First-principles data

W3CuAl2 (#10) | r²SCAN+rVV10 | calculated band-gap energy 0.00 eV
Ti2MoCu (#123) | HSE06 | formation enthalpy -0.10 eV per atom
RuRh2Pt (#123) | mBEEF | formation enthalpy -0.05 eV per atom
Ti2Ru2NiCuAl2 (P-4m2) | optB86b-vdW | formation enthalpy -0.57 eV per atom
Ti3Sn (#221) | vdW-DF3-opt1 (remark: doubtful) | mean Fermi velocity ⟨vF⟩ 1.914 10⁵ m/s
ordered GaAs0.5Sb0.5 (#31) | r2SCAN | minimum optical phonon frequency ω_min at the Γ point (imaginary modes negative) 56.23 1/cm | average lattice thermal conductivity at 300 K 21.05 W/mK | isotopically pure lattice thermal conductivity κ_pure at 300 K, averaged over x, y and z 21.45 W/mK
ZrAuAl2 (#123) | LDA (remark: without LO-TO splitting) | top zone-centre optical mode 329 1/cm
scandium dioxide (#12), ε = +3% along [100], all other strain components zero | r2SCAN (remark: without LO-TO splitting) | top zone-centre optical mode 930 1/cm
ordered GeS0.5Te0.5 (#8), biaxial ε∥ = -1%, (001) plane | PET-MAD-S 1.6 (machine-learned potential) (remark: doubtful: it relaxed to a cell whose proportions differ from the given one's by over 8%) | total energy per atom referenced to zero strain 0.814 meV per atom | mean in-plane stress σ∥ (positive = tensile) -0.536 GPa
V5Pd (Cmmm), -0.75% uniaxial strain along [001] | SevenNet-l3i5 (machine-learned potential) (remark: without LO-TO splitting) | top zone-centre optical mode 269 1/cm
KNaTeBrCl5 (#1) | DD-r²SCANH | calculated band-gap energy 4.99 eV
TiPtNiZn (#119) | PBEsol | incompressibility 198 GPa
AlGa3P2Sb2 (#5) | HSE06 | calculated band-gap energy 1.63 eV
alpha-As2Te3 (C2/m), +2% biaxial strain in the (001) plane, other dimensions held | PET-MAD-S 1.6+D3(BJ) (machine-learned potential) (remark: without LO-TO splitting) | top zone-centre optical mode 197 1/cm [expt.: unstrained As2Te3 (alpha, monoclinic, C2/m): highest zone-centre phonon 200 cm⁻¹ (powder, 300 K, Raman spectroscopy)]
PdIn (Pm-3m), +0.8% uniaxial strain along [110] | SevenNet-l3i5 (machine-learned potential) | minimum optical phonon frequency ω_min at the Γ point (imaginary modes negative) 123.0 1/cm
Sn4S5 (#87), biaxial ε∥ = +1.2%, (110) plane | PBEsol | average volume per atom 24.2 Å³/atom
ZrMo2C (Cmmm), on the lattice of ZrTa2C | SG4 | DOS within ~0.2 eV of EF 0.950 states/eV per atom | mean Fermi velocity ⟨vF⟩ 3.134 10⁵ m/s
BaMg4O5 (#12) | PBEsol | incompressibility 98 GPa
9R-BaRuO3 (R-3m), +5.4% shear strain between [1-100] and [11-20] | r2SCAN (remark: without LO-TO splitting) | top zone-centre optical mode 677 1/cm [expt.: unstrained BaRuO3 (9-layer polytype, R-3m): highest zone-centre phonon 625 cm⁻¹ (single crystal, 300 K, Raman scattering)]
MgSnSbBi (R3m) | PBEsol+SOC | DOS within ~0.2 eV of EF 0.248 states/eV per atom | mean Fermi velocity ⟨vF⟩ 3.855 10⁵ m/s
scheelite scandium vanadate, biaxial ε∥ = +1%, (110) plane | DD-RSH-CAM | calculated direct band gap 5.012 eV [expt.: unstrained ScVO4 (I41/amd): optical gap 3.49 eV (77 K, lowest band of the luminescence excitation spectrum)]
MoSi2-type Ti2Pd (I4/mmm), -0.75% biaxial strain in the (110) plane | vdW-DF3-opt2 | average volume per atom 15.7 Å³/atom [expt.: unstrained Ti2Pd (I4/mmm): volume 16.00 Å³/atom (diffraction)]
Pb3CdTe4 (#47), biaxial ε∥ = +1%, (001) plane | PBEsol | minimum optical phonon frequency ω_min at the Γ point (imaginary modes negative) -40.27 1/cm
ZrFe5 (#216), at a pressure of 5 GPa | PBEsol+DMFT | largest screened d-shell local moment in the paramagnetic phase 2.496 μB | max. instantaneous d moment 2.749 μB